Simulation summary

According to the Boltzmann equation for a metal (on r2SCAN's electron-phonon coupling, with PBEsol's spin-orbit correction), Hf₃ZrC₂ (R3̄m) has an electron mean free path λ at 300 K (r2SCAN, with any SOC correction) of 4.8 nm, a r2SCAN electron-phonon resistivity at 300 K, SOC-corrected where applicable of 39.04 micro-ohm cm, a 300 K resistivity of 8-nm-wide square nanowires from r2SCAN, corrected for spin-orbit interaction where applicable of 49.9 micro-ohm cm, a Drude relaxation time at 300 K (r2SCAN, with any spin-orbit correction) of 10.2 fs, a ratio of the largest to the smallest principal resistivity of 1.74 and a lowest principal resistivity ρ_min at 300 K (phonon scattering only) of 33.52 micro-ohm cm.
According to r²SCAN, LiHf₄Te₈ (C2/m) has a V/N of 30.2 Å^3/atom.
At the HSE level, YAg₃Se₃ (P3̄1m) shows a low-frequency dielectric constant of 16.4.
According to r²SCAN, cubic SrTiO₃ (Pm3̄m) has a formation energy from the elements of -3.47 eV/atom. In the lab, SrTiO3 (Pm-3m) shows a formation enthalpy of -398.9 kcal/mol.
At the r²SCAN level, the (111) surface of CaGa₅O₈ (F4̄3m) shows a surface energy γ of 0.22 J m⁻².
According to r²SCAN, PtSiSb (Pbca) has a mass density of 9.79 g/cm3, a signed distance to the hull of all other phases (positive above) of -23 meV atom⁻¹ and an atomisation energy per atom of 4.82 eV/atom.
At the r2SCAN0 level, rhombohedral LaAlO3 (R-3c) shows a V/N of 10.7 Å^3/atom. When it is measured, the volume is 10.85 Å³/atom (diffraction).
According to r²SCAN, TiVS₃ (P2₁/m) has a bulk modulus of 68 GPa.